According to r²SCAN, Zn substituting for Al (site 2 of 7) in InAl7As8 (space group R3m) (1 in 21) has an a-axis length of 4.042 Å, a lattice parameter c of 79.61 Å, a mean distance between the dopant and its 4 nearest neighbours of 2.461 Å and a change in average atomic volume of -0.215 %.
According to r²SCAN, AlHg2CuS4 (space group No. 82) has a harmonic mean of the directional hole effective masses of 0.302 mₑ, a Voigt–Reuss–Hill shear modulus of 23.90 GPa, a polycrystalline Young's modulus (Hill) of 64.46 GPa, a C11 of 92.59 GPa, a C12 of 62.82 GPa and a C13 of 60.83 GPa.
According to HSE06, the (001) surface plane of CsI2Br (space group No. 62) (9.7 Å slab) has an E_surf of 0.1 J m⁻².
According to r²SCAN, a hydrogen dopant on a nitrogen site (H(N)) in MoN (space group No. 194) (on 1 of 16 sublattice sites) has an electronic density of states near the Fermi level (within about 0.4 eV) of 0.378 states/eV per atom.
At the PET-MAD-S 1.6 (machine-learned potential) level, the (311) surface plane of L12 Ru3Nb (space group No. 221) (3.5 Å slab) shows an E_surf of 3.0 J m⁻².
At the r2SCAN+SOC level, neutral antisite tin on the indium sublattice (Sn(In)) in SnIn2Pd2RhY3 (space group No. 8) (27-atom supercell) shows an electronic density of states near the Fermi level (within about 0.4 eV) of 0.578 states/eV per atom.
At the r²SCAN level, I substituting for Se in Cd4SSeTe2 (space group Amm2) (1 in 4) shows a ΔE_sub of 1.0 eV.
According to r²SCAN, a neutral scandium vacancy (V(Sc)) in Au2IrSc (space group No. 123) (vs. pure elements, 32 atoms/cell) has an energy of formation of 4.3 eV.
According to LDA, a (11-20) slab of PtY2Te (thickness t ≈ 10 Å (ordered-cell indices), Pd substitution at the outermost Pt sites) has a workfunction of 3.3 eV.
According to PBEsol, the (010) surface plane of In2Ag4Au5 (space group No. 55) (9.3 Å slab) has a workfunction of 4.5 eV.
At the r²SCAN level, a (010) film of MgHgS2 (about 9 Å thick (on the ordered crystal's own axes), with Pb for the outermost Hg) shows an ionization potential of 6.5 eV.
At the HSE06 level, BiAl2Pd9 (space group No. 123) shows an electronic density of states near the Fermi level (within about 0.4 eV) of 0.411 states/eV per atom.
At the PBEsol level, a (100) slab of HfNiAs2 (thickness t ≈ 10 Å (ordered-cell indices), Bi substitution at the outermost As sites) shows an average nearest-neighbour interatomic distance of 2.555 Å, a vertical distance between the top and bottom atoms of 9.216 Å and a substituent–host nearest-neighbor distance in the film of 2.522 Å.
According to AM05, a lead dopant on a silver site (Pb(Ag)) in AgCo2S4 (space group No. 141) (on 1 of 4 sublattice sites) (remark: doubtful: it includes the strain energy of another functional's geometry) has a ΔE_sub of 0.3 eV.
At the r²SCAN level, a copper dopant on a rhodium site (Cu(Rh)) in Rh2YbSi2 (space group No. 139) (on 1 of 10 sublattice sites) shows a ΔE_sub of 2.0 eV.
At the PET-OMat-S (machine-learned potential) level, the (11-20) surface plane of Hf2CSi (space group No. 194) (4.9 Å slab) shows an E_surf of 2.1 J m⁻².
At the r²SCAN level, the (010) surface of Ca3In3Sn2 (space group Cmcm) (11.6 Å film) shows an average nearest-neighbour interatomic distance of 3.067 Å, a film thickness measured between the outermost atomic centers of 9.351 Å and a minimum atomic pair distance r_min of 2.931 Å.
According to r2SCAN+rVV10, MnAsSe4 (space group No. 2) has a theoretical bandgap energy of 0.0 eV.
At the HSE06 level, the (11-20) surface plane of Zn3BeS2Se2 (space group No. 160) (5.7 Å slab) shows an E_surf of 0.4 J m⁻².
At the rVV10 level, neutral antisite tin on the zirconium sublattice (Sn(Zr)) (site 1 of 2) in Sn2TiZr2Se10 (space group No. 156) (vs. pure elements, 45 atoms/cell) shows an energy of formation of 3.6 eV.
According to PET-OMat-S+D3(BJ) (machine-learned potential), Cd4MgSe5 (space group No. 8) (remark: without LO-TO splitting) has a maximum zone-center phonon frequency (no LO-TO splitting) of 287 cm-1.
At the r2SCAN-L level, Zn substituting for Ta in wolframite-type GaTaO4 (space group P2/c) (1 in 4) shows a theoretical widest DOS gap near the Fermi level EF of 3.300 eV and a theoretical E_gap (HOMO-LUMO) of 0.000 eV. As measured, undoped GaTaO4 (P2/c) has a band gap of 4.61 eV (powder, diffuse reflectance).
At the r²SCAN level, I substituting for Te (4-fold site) in Sc3Te4 (space group Pbam) (1 in 16) shows a ΔE_sub of 0.3 eV.
According to SevenNet-l3i5 (machine-learned potential), the (11-20) surface plane of CrInO2 (space group No. 166) (7.5 Å slab) has an E_surf of 1.1 J m⁻².
At the LDA level, a (100) slab of AgCsBr2 (≈10-Å-thick layer) shows an ionization potential of 5.6 eV.
According to HSE06+D3, Sb substituting for Bi (4-fold site) in Bi2OS2 (space group P4/nmm) (5% Sb) has an a-axis length of 3.925 Å, a lattice parameter c of 13.96 Å, a mean distance between the dopant and its 4 nearest neighbours of 2.156 Å and a change in average atomic volume of -0.189 %.
According to SCAN+rVV10, the (110) surface plane of CsCl-type IrSc (13.5 Å slab) has a workfunction of 4.4 eV.
At the r²SCAN level, Ga2CdSe2Te2 (space group No. 5) shows a theoretical widest DOS gap near the Fermi level EF of 1.542 eV and a theoretical E_gap (HOMO-LUMO) of 1.542 eV.
At the PBEsol level, In2Rh8Ti5Hf (space group No. 10) shows an electronic density of states near the Fermi level (within about 0.4 eV) of 0.834 states/eV per atom.
At the PBEsol level, Sb substituting for Mg in MgO2 (space group Pa-3) (1 in 16) shows a ΔE_sub of 6.5 eV.
According to HSE06, a neutral Cu-on-Ti antisite in MgTi2Pt2CuZn2 (space group P-4m2) (32-atom cell, from the pure elements) (remark: doubtful: it includes the strain energy of another functional's geometry) has an energy of formation of 1.1 eV.
According to HISS, the (100) surface plane of In3MgSr (space group No. 119) (4.7 Å slab) has a theoretical bandgap energy of 0.0 eV.